DFT results

At the EAM (force field) level, Ta2W3Mo (Amm2) shows a shear modulus (VRH average) of 115.6 GPa, a modulus of elasticity (Hill average) of 301.1 GPa, a maximum phonon frequency at Γ (simulation cell) of 229.3 cm-1, a mixing enthalpy with respect to Cmmm W₅Mo and Cmmm Ta₅Mo of 0.468 meV per atom, an isotropic Poisson ratio (VRH) of 0.302 and a polycrystalline P-wave velocity of 4.904 km s⁻¹.

At the DFT-r2SCAN level, rutile magnesium fluoride (P4₂/mnm) shows a shear modulus (VRH average) of 56.88 GPa, a modulus of elasticity (Hill average) of 145.6 GPa, an elastic stiffness coefficient c11 of 150.1 GPa, an elastic stiffness coefficient c12 of 101.0 GPa and an elastic stiffness coefficient c13 of 68.74 GPa. In the lab, it shows a shear modulus of 54.7 GPa (298 K, ultrasonic pulse superposition), a Young's modulus of 138 GPa (298 K), a C11 of 140.8 GPa (single crystal, 300 K), a C12 of 87 GPa (tetragonal, single crystal, 298 K) and a C13 of 62 GPa (single crystal).

According to DFT-PBEsol, RbLiSO₄ (rubidium lithium sulfate) (F4̄3m) has a shear modulus (VRH average) of 14.34 GPa, a modulus of elasticity (Hill average) of 38.58 GPa, an elastic stiffness coefficient c11 of 49.93 GPa, an elastic stiffness coefficient c12 of 37.39 GPa and an elastic stiffness coefficient c44 of 24.70 GPa.

According to PET-OMat-S (machine-learned potential), AgPd₂Sc (P4/mmm) has a shear modulus (VRH average) of 51.30 GPa, a modulus of elasticity (Hill average) of 135.6 GPa, an elastic stiffness coefficient c11 of 171.0 GPa, an elastic stiffness coefficient c12 of 95.18 GPa, an elastic stiffness coefficient c13 of 107.4 GPa and an elastic stiffness coefficient c33 of 179.0 GPa.

At the MACE-MPA-0 (machine-learned potential) level, MnSb2 (I4/mcm) shows a shear modulus (VRH average) of 25.89 GPa, a modulus of elasticity (Hill average) of 66.23 GPa, an elastic stiffness coefficient c11 of 95.37 GPa, an elastic stiffness coefficient c12 of 29.77 GPa, an elastic stiffness coefficient c13 of 28.06 GPa and an elastic stiffness coefficient c33 of 87.19 GPa.

At the DFT-PBEsol level, PbOsBe (I4mm) shows a shear modulus (VRH average) of 84.74 GPa, a modulus of elasticity (Hill average) of 210.2 GPa, an elastic stiffness coefficient c11 of 297.0 GPa, an elastic stiffness coefficient c12 of 104.4 GPa, an elastic stiffness coefficient c13 of 53.36 GPa and an elastic stiffness coefficient c33 of 222.7 GPa.

At the MACE-MPA-0+D3(BJ) (machine-learned potential) level, Sb₂Te₅ (C2/m) (remark: doubtful: it relaxed to a cell whose proportions differ from the given one's by over 8%) shows a shear modulus (VRH average) of 9.41 GPa, a modulus of elasticity (Hill average) of 24.83 GPa and an isotropic Poisson ratio (VRH) of 0.319.

According to DFT-PBEsol, AlGaInYN₄ (Pm) has a shear modulus (VRH average) of 53.48 GPa, a modulus of elasticity (Hill average) of 142.7 GPa, a maximum phonon frequency at Γ (simulation cell) of 706.4 cm-1, a mixing enthalpy with respect to Pmm2 YGa₂AlN₄ and Pmm2 YIn₂AlN₄ of 0.863 meV per atom, an isotropic Poisson ratio (VRH) of 0.334 and a polycrystalline P-wave velocity of 6.236 km s⁻¹.

According to PET-OMAD-S (machine-learned potential), La₄O (Pm3̄m) has a shear modulus (VRH average) of 20.77 GPa, a modulus of elasticity (Hill average) of 56.42 GPa, an elastic stiffness coefficient c11 of 112.3 GPa, an elastic stiffness coefficient c12 of 43.24 GPa, an elastic stiffness coefficient c44 of 14.59 GPa and an isotropic Poisson ratio (VRH) of 0.358.

According to SevenNet-l3i5 (machine-learned potential), CuKO (Cmcm) has a shear modulus (VRH average) of 8.88 GPa, a modulus of elasticity (Hill average) of 23.99 GPa, an isotropic Poisson ratio (VRH) of 0.351, a polycrystalline P-wave velocity of 3.602 km s⁻¹, a vt (polycrystal) of 1.725 km s⁻¹ and a Debye temperature from elastic constants of 206.1 K.

At the PET-OMat-S (machine-learned potential) level, NiGa2Se4 (P-42m) shows a shear modulus (VRH average) of 16.19 GPa, a modulus of elasticity (Hill average) of 42.67 GPa, an elastic stiffness coefficient c11 of 54.40 GPa, an elastic stiffness coefficient c12 of 34.08 GPa, an elastic stiffness coefficient c13 of 30.89 GPa and an elastic stiffness coefficient c33 of 50.88 GPa.

According to PET-OMAD-S (machine-learned potential), Ga₃CuSr₂ (Pmm2) has a shear modulus (VRH average) of 20.09 GPa, a modulus of elasticity (Hill average) of 52.08 GPa, an isotropic Poisson ratio (VRH) of 0.296, a polycrystalline P-wave velocity of 3.685 km s⁻¹, a vt (polycrystal) of 1.982 km s⁻¹ and a Debye temperature from elastic constants of 227.6 K.

At the rVV10 level, In₂GeCl₂Br₂ (Immm) shows a shear modulus (VRH average) of 8.12 GPa, a modulus of elasticity (Hill average) of 22.14 GPa, an isotropic Poisson ratio (VRH) of 0.363, a polycrystalline P-wave velocity of 3.004 km s⁻¹ and a vt (polycrystal) of 1.392 km s⁻¹.

According to PET-OMat-S (machine-learned potential), Ti₄SiC₂S (P6̄m2) has a shear modulus (VRH average) of 118.6 GPa, a modulus of elasticity (Hill average) of 289.1 GPa, an elastic stiffness coefficient c11 of 300.0 GPa, an elastic stiffness coefficient c12 of 91.39 GPa, an elastic stiffness coefficient c13 of 104.7 GPa and an elastic stiffness coefficient c33 of 343.5 GPa.

According to DFT-PBEsol, CsRb3HFBr2 (Pm) has a shear modulus (VRH average) of 5.50 GPa, a modulus of elasticity (Hill average) of 14.22 GPa, a maximum phonon frequency at Γ (simulation cell) of 530.5 cm-1, a mixing enthalpy with respect to P2/m Rb₄HFBr₂ and P2/m Cs₄HFBr₂ of 1.807 meV per atom, an isotropic Poisson ratio (VRH) of 0.292 and a polycrystalline P-wave velocity of 2.277 km s⁻¹.

At the PET-OMat-S (machine-learned potential) level, ZnNiCoMn (F4̄3m) shows a shear modulus (VRH average) of 79.03 GPa, a modulus of elasticity (Hill average) of 203.5 GPa, an elastic stiffness coefficient c11 of 212.6 GPa, an elastic stiffness coefficient c12 of 132.8 GPa, an elastic stiffness coefficient c44 of 124.6 GPa and an isotropic Poisson ratio (VRH) of 0.287.